Calculations on NaLiSn2Br6 (space group R3) with r2SCAN meta-GGA yield a lowest zone-center optical phonon frequency (negative if imaginary) of 36.02 cm^-1, an average electronic part of the relative permittivity of 3.826 and a zero-frequency electronic refractive index (directional average) of 1.956.
With AM05, we obtain for AlBAs2 (space group P-4m2) (-0.5% biaxial strain in the (001) plane) a strain energy E_s of 0.481 meV atom⁻¹ and an average in-plane stress (σ_xx + σ_yy)/2 (tensile > 0) of -0.860 GPa.
Calculations on rock-salt CaTe (space group Fm-3m) with HSE06 hybrid DFT yield a calculated band-gap energy of 2.2 eV. Experiment gives CaTe (Fm-3m) an optical gap of 4.1 eV.
Calculations on Ru2GeSi (space group Fm-3m) with DFT-LDA yield an electronic DOS in a window of about ±0.2 eV centered on the Fermi energy of 0.173 states/eV per atom and a Fermi velocity averaged over the Fermi surface of 8.593 10⁵ m/s.
With DFT (PBEsol), we obtain for AuCoPd₂ (space group P4/mmm, tetragonal) a unit-cell parameter a of 2.745 Å, a c of 7.566 Å, a mass density of 13.66 g/cm3 and an average nearest-neighbour interatomic distance of 2.618 Å.
With r²SCAN+D3(BJ), we obtain for PtSn₂S₃Se₃ (space group P3m1, trigonal) (+2.4% uniaxial strain along [0001]) a strain energy E_s of 0.952 meV atom⁻¹ and an applied uniaxial stress (σ > 0 for tension) of 0.537 GPa.
With DFT (PBEsol), we obtain for KRb₃H₄ (space group Pm3̄m, cubic) an average electronic part of the relative permittivity of 2.932, a zero-frequency electronic refractive index (directional average) of 1.712 and a n_e − n_o of 0.000.
Calculations on h-BN (space group P63/mmc) (+2.4% uniaxial strain along [1-100]) with GFN1-xTB (tight binding) yield a calculated minimum direct band gap of 3.964 eV. Experimentally, BN (hexagonal (layered), P63/mmc) has a smallest direct gap of 6.42 eV (film, 300 K, photocurrent excitation spectroscopy).
Calculations on MgCdZn3Te5 (space group Imm2) with PET-MAD-S 1.6 (machine-learned potential) (remark: without LO-TO splitting) yield a maximum zone-center phonon frequency (no LO-TO splitting) of 295 cm^-1.
With r2SCAN meta-GGA, we obtain for aluminum niobate (space group P2/c, monoclinic) a m_e* of 1.45 m0.
Calculations on Ru₂Ta (space group P6̄m2, hexagonal) with r2SCAN meta-GGA yield a volume of 15 Å3/atom.
Calculations on Zr8AgAuIn2 (space group C2/m) (+1% biaxial strain in the (001) plane) with DFT (PBEsol) (remark: doubtful) yield a strain energy E_s of 1.934 meV atom⁻¹.
With SCAN+rVV10, we obtain for TiTaCd2 (space group P4/mmm) (remark: doubtful: it includes the strain energy of another functional's geometry) a formation energy from the elements of 0.1 eV/atom.
Calculations on Ge₂Si (space group P3m1, trigonal) (-1.5% biaxial strain in the (0001) plane) with GLLB-SC yield a calculated minimum direct band gap of 1.234 eV.
With DFT (PBEsol), we obtain for Al2PAs (space group P3m1) a calculated minimum direct band gap of 1.803 eV.
Calculations on wolframite-type gallium niobate with DFT (PBEsol) yield a total (electronic + ionic) dielectric constant of 26.
Calculations on K₄CsH₅ (space group C2/m, monoclinic) (-0.5% biaxial strain in the (001) plane) with r2SCAN meta-GGA yield a volume of 24 Å3/atom.
With r2SCAN meta-GGA, we obtain for In₅PAsSb₃ (space group R3m, rhombohedral) a lowest zone-center optical phonon frequency (negative if imaginary) of 27.49 cm^-1.
With DD-RSH-CAM, we obtain for MgAgBr3 (space group R-3) a calculated band-gap energy of 5.4 eV.
With MACE-MPA-0 (machine-learned potential), we obtain for AgZn5 (space group P-62m) a bulk modulus K of 72 GPa.
Calculations on K2Ag2ThS4 (space group C2/m) (+1.6% uniaxial strain along [100], other dimensions held) with r2SCAN meta-GGA yield a strain energy E_s of 1.590 meV atom⁻¹ and an applied uniaxial stress (σ > 0 for tension) of 1.244 GPa.
Calculations on B20 AlPt (space group P2₁3, cubic) (+0.8% biaxial strain in the (111) plane) with HSE06 hybrid DFT yield a calculated band-gap energy of 0.0 eV. Experimentally, unstrained AlPt (cubic chiral B20 (FeSi type), P213) has a band gap of 0 eV (metallic, no gap).
With LAK, we obtain for Al2AsSb (space group R3m) (+1% uniaxial strain along [11-20]) a calculated band-gap energy of 0.9 eV.
With DFT (PBEsol), we obtain for ZrHf₃O₈ (space group P4̄m2, tetragonal) (-1.5% biaxial strain in the (100) plane) (remark: without LO-TO splitting) a maximum zone-center phonon frequency (no LO-TO splitting) of 670 cm^-1.
With r²SCAN+D3(BJ), we obtain for nitrogen dioxide (space group Im3̄, cubic) a lowest zone-center optical phonon frequency (negative if imaginary) of 61.03 cm^-1.
With HSE06 hybrid DFT, we obtain for CdZnPd₁₀ (space group C2/m, monoclinic) an electronic DOS in a window of about ±0.4 eV centered on the Fermi energy of 0.801 states/eV per atom.
With PBEsol+D4, we obtain for MgKRbH₄ (space group I4mm, tetragonal) (remark: doubtful) a harmonic average of the effective mass of holes over crystal directions of 1.381 m0.
With r2SCAN meta-GGA, we obtain for Sb₂Al₃P₅ (space group I4̄m2, tetragonal) (at 3 GPa) an electronic DOS in a window of about ±0.2 eV centered on the Fermi energy of 0.143 states/eV per atom.
With r2SCAN meta-GGA, we obtain for Zn3S2Se (space group Pmn21) a formation energy from the elements of -0.9 eV/atom.
With DFT-LDA, we obtain for Pb₅C₂Ge₃ (space group R3m, rhombohedral) (at 4 GPa) an electronic DOS in a window of about ±0.2 eV centered on the Fermi energy of 0.164 states/eV per atom.
With DFT (PBEsol), we obtain for FeNaI₄ (space group I4̄, tetragonal) (remark: not the ground state) a lowest zone-center optical phonon frequency (negative if imaginary) of 13.80 cm^-1.
With DFT (PBEsol), we obtain for Na₂Cs₄PAs (space group P6̄m2, hexagonal) a m_e* of 0.16 m0.